With r2SCAN, we obtain for GaAlS3 (C2/m, no. 12) a cell volume per atom of 19 A^3/atom.
Calculations on hafnium zirconate (I-4m2, no. 119) with PBEsol yield a cell volume per atom of 14 A^3/atom.
Calculations on Ga4Sb2AsP (P-42m, no. 111) with PBE yield a cell volume per atom of 26 A^3/atom.
Calculations on Li5Mg (P-62m) with PBEsol yield a cell volume per atom of 20 A^3/atom.
Calculations on ZrTa2Si6 (C222, no. 21) with MACE-MPA-0 (machine-learned potential) yield a cell volume per atom of 15 A^3/atom.
Calculations on Sr2ZrMnO6 (P4/mmm, no. 123) with PET-OMat-S (machine-learned potential) (remark: not the ground state) yield a cell volume per atom of 13 A^3/atom.
With PBE, we obtain for Ti4TaMo2Al9 (Pmmm, no. 47) a cell volume per atom of 16 A^3/atom.
With PBE, we obtain for CeNi2GaAs (Fmm2, no. 42) a cell volume per atom of 17 A^3/atom.
Calculations on boron monoarsenide (P63/mmc, no. 194) with rev-vdW-DF2 yield a cell volume per atom of 19 A^3/atom. Experimentally, BAs (F-43m) has a volume of 13.63 Å³/atom (diffraction).
With MACE-MPA-0 (machine-learned potential), we obtain for yttrium monoantimonide (Immm, no. 71) a cell volume per atom of 30 A^3/atom. As measured, YSb (Fm-3m) has a volume of 29.28 Å³/atom (diffraction).
With PET-OMat-S (machine-learned potential), we obtain for Cr2MnO4 (Fd-3m, no. 227) (remark: not the ground state) a cell volume per atom of 11 A^3/atom. In experiments on it, the volume is 10.72 Å³/atom (diffraction).
With PBEsol, we obtain for Mg4ZnO5 (C2/m, no. 12) a cell volume per atom of 9 A^3/atom.
With MACE-MPA-0 (machine-learned potential), we obtain for Cd2HgZn2S5 (R3m, no. 160) a cell volume per atom of 24 A^3/atom.
With r2SCAN, we obtain for InAl3O6 (Cm, no. 8) a cell volume per atom of 11 A^3/atom.
Calculations on ScInO3 (R3c, no. 161) with PBE yield a cell volume per atom of 13 A^3/atom.
With PET-OMAD-S (machine-learned potential), we obtain for RuPd (P4/mmm, no. 123) a cell volume per atom of 14 A^3/atom.
With PBE, we obtain for AuNi3Sn4 (P2/m) a cell volume per atom of 19 A^3/atom.
Calculations on MgPbSSe (Cm) with PET-OMat-S (machine-learned potential) yield a cell volume per atom of 24 A^3/atom.
Calculations on cadmium metasilicate (R32, no. 155) with MACE-MPA-0 (machine-learned potential) yield a cell volume per atom of 10 A^3/atom. When CdSiO3 (P21/c) is measured, the volume is 12.62 Å³/atom (293 K, diffraction).
With r2SCAN, we obtain for In5P4As (R3m, no. 160) a cell volume per atom of 26 A^3/atom.
With PBEsol, we obtain for hydrophilite (calcium dichloride) (remark: doubtful: the cell's symmetry or starting geometry may have kept it from a lower structure) a cell volume per atom of 28 A^3/atom. Measurements on it find a volume of 28.09 Å³/atom (diffraction).
Calculations on InGaP2 (R-3m, no. 166) with PET-OMat-S (machine-learned potential) yield a cell volume per atom of 19 A^3/atom.
With MACE-MPA-0 (machine-learned potential), we obtain for ZrTiSi2 (P21/m) a cell volume per atom of 16 A^3/atom.
With PBE, we obtain for TiC2O6 (C222, no. 21) a cell volume per atom of 12 A^3/atom.
Calculations on BaSrZrTiO6 (I-4, no. 82) with rigid-ion Morse (force field) (remark: doubtful) yield a cell volume per atom of 13 A^3/atom.
With PET-MAD-S 1.6 (machine-learned potential), we obtain for gallium monophosphide (R-3m, no. 166) a cell volume per atom of 20 A^3/atom. Measurements on GaP (F-43m) find a volume of 20.24 Å³/atom (diffraction).
Calculations on Hg2ZnTe3 (Imm2, no. 44) with LDA yield a cell volume per atom of 31 A^3/atom.
With PET-MAD-S 1.6 (machine-learned potential), we obtain for Cd4TeSe3 (P-43m) a cell volume per atom of 30 A^3/atom.
Calculations on La2CeIr9 (R3m, no. 160) with LDA yield a cell volume per atom of 18 A^3/atom.
Calculations on Cd5HgSeTe5 (P1, no. 1) with SevenNet-0 (machine-learned potential) yield a cell volume per atom of 35 A^3/atom.
Calculations on RbKBa3Sr3 (Pm, no. 6) with PBEsol yield a cell volume per atom of 60 A^3/atom.
Calculations on InBGa4Al6Sb12 (Cm) with PBEsol yield a cell volume per atom of 28 A^3/atom.